Computed values

formula, symmetry, case, method, remark, result, observed
monoclinic CSi₇, "C2/m, #12", "(100) facet, 11.2 Å thin film", HSE06, doubtful: it includes the strain energy of another functional's geometry, surface energy -0.58 J/m^2, -
monoclinic ordered GaP₀.₆As₀.₄, "Cm, #8", "(010) facet, 7.8 Å thin film", PBEsol, -, ionization potential 5.20 eV, -
monoclinic NiC₄N₂H₈O₄, "C2/m, #12", "2D sheet, number of layers: 1", HSEsol, -, ionization potential 6.56 eV, -
orthorhombic CaY₂Au₂CuIn₃, "Amm2, #38", "(110) facet, 5.4 Å thin film", PBEsol, -, work function Φ 3.52 eV, -
palmierite-type Ba₃Nb₂O₈, -, "antimony substituting for niobium, 1/4 substitution", HSE06, -, calculated largest spacing between adjacent energy levels near the Fermi level 5.327 eV; calculated energy gap between occupied and unoccupied states 5.327 eV, -
La3Se2S, P-3m1, "neutral Se-on-S antisite, 24-atom cell", PBEsol, -, average DOS within approximately ±0.4 eV of the Fermi level 0.571 states/eV per atom, -
monoclinic HfNb₅C₄, "C2/m, #12", "(100) facet, 19.9 Å thin film", r²SCAN, -, work function Φ 4.24 eV, -
trigonal BaCa₂O₃, "P3̄m1, #164", -, HSE06, -, calculated VBM–CBM gap 3.91 eV, -
V4MoCr3, Pmmm, "neutral Cr-on-Mo antisite, 32-atom cell", LDA (VWN), -, average DOS within approximately ±0.4 eV of the Fermi level 1.008 states/eV per atom, -
trigonal HgGaTeI, "P3m1, #156", -, rVV10, -, calculated Eg^dir 0.531 eV, -
tetragonal BaCoGe, "P4/nmm, #129", -, PBEsol, -, average DOS within approximately ±0.2 eV of the Fermi level 0.762 states/eV per atom; spin polarization P close to the Fermi level -12.07 %; isotropic shear modulus μ (Hill approximation) 15.17 GPa; VRH-averaged elastic modulus E 37.95 GPa; elastic stiffness constant C11 83.24 GPa; elastic stiffness constant C12 15.28 GPa, -
tetragonal MgHf₂Ir₃, "P4/mmm, #123", "(101) facet, 15.0 Å thin film", MS0, -, work function Φ 3.64 eV, -
monoclinic MoReS₃Te, "Pm, #6", -, rVV10, -, average DOS within approximately ±0.4 eV of the Fermi level 0.467 states/eV per atom, -
tetragonal ordered In₀.₂₅Ga₀.₅Al₀.₂₅As, "I4̄, #82", "neutral gallium vacancy (site 1 of 2), 32-atom supercell, elemental reference states", r²SCAN, -, formation energy 3.84 eV, -
Mo3Co3Al2, R32, "In substituting for Al, 1 in 8", r²SCAN, -, average DOS within approximately ±0.4 eV of the Fermi level 0.853 states/eV per atom, -
orthorhombic Sc₅Ni₂Sn, "Fmmm, #69", "cobalt substituting for nickel, 1/8 substitution", r²SCAN, -, a 10.25 Å; unit cell dimension b 10.06 Å; length of lattice vector c 12.43 Å; avg. dopant–NN distance (9 neighbors) 2.683 Å; per-atom volume change ΔV/V0 -0.025 %, -
Ga2PAs, Pm, "Sn substituting for P (site 1 of 4), 1 in 8", r2SCANh, -, calculated largest spacing between adjacent energy levels near the Fermi level 0.600 eV; calculated energy gap between occupied and unoccupied states 0.000 eV, "undoped Ga2PAs (alloy, F-43m): band gap 2.0 eV (300 K)"
hexagonal CaAl₂Si₂, "P6₃/mmc, #194", "lead substituting for silicon, 1/12 substitution", PBEsol, -, energy of substitution 0.82 eV, -
tetragonal Hf₂PdAu₃, "P4mm, #99", "(110) facet, 7.4 Å thin film", HISS, -, work function Φ 4.56 eV, -
tetragonal EuIn₂Ir₄Ge₄, "I4̄2m, #121", "(001) facet, 8.7 Å thin film", r²SCAN, -, surface energy 1.72 J/m^2, -
LaAu2Ge2, I4/mmm, "Ag substituting for Au, 1 in 10", r2SCAN+rVV10, -, energy of substitution 0.25 eV, -
In4Al2P3Sb3, R3, -, PET-OMAD-S (machine-learned potential), -, V/N 27.7 Å³ per atom, -
trigonal Cd₂ZnSe₃, "P3m1, #156", "(112̄0) facet, 4.2 Å thin film", r2SCAN+rVV10, -, surface energy 0.40 J/m^2, -
orthorhombic Zr₂ScPt₃Zn₃, "Amm2, #38", -, PET-OMAD-S (machine-learned potential), -, V/N 16.9 Å³ per atom, -
ScAgTe2O8, Cmmm, "(010) surface, 10.7 Å film", r²SCAN, -, ionization potential 5.83 eV, -
Hf4NbCN4, R3m, "neutral Hf vacancy (site 1 of 4), 30-atom cell, from the pure elements", PET-OMat-S (machine-learned potential), -, formation energy 2.31 eV, -
hexagonal Ti₄GaGeN₂, "P6̄m2, #187", "(112̄0) facet, 7.5 Å thin film", r²SCAN, -, work function Φ 3.44 eV, -
La5Ru3Al2, I213, "Ir substituting for Ru, 1 in 12", r2SCAN+rVV10, doubtful: it includes the strain energy of another functional's geometry, energy of substitution -0.98 eV, -
monoclinic Se₈TeO₃, "C2, #5", -, M06-2X, doubtful, lowest photon energy hν with α ≥ 10 μm⁻¹ 4.376 eV, -
orthorhombic YB, "Cmcm, #63", "(100) facet, 8.8 Å thin film", r2SCAN+D3(BJ), -, work function Φ 3.77 eV, -
rhombohedral In₅Sn, "R32, #155", -, r²SCAN, doubtful: it relaxed to a cell whose proportions differ from the given one's by over 8%, formation energy 0.06 eV atom⁻¹, -
triclinic ordered Sr₀.₅Ca₀.₅Ge₂O₅, "P1, #1", -, PBEsol, -, formation energy -2.19 eV atom⁻¹, -